Calculated properties

crystal, method, average volume per atom [Å³ per atom], experimental value
L10 CuAu, GGA-PBEsol, 14.2, volume 14.39 Å³/atom (diffraction)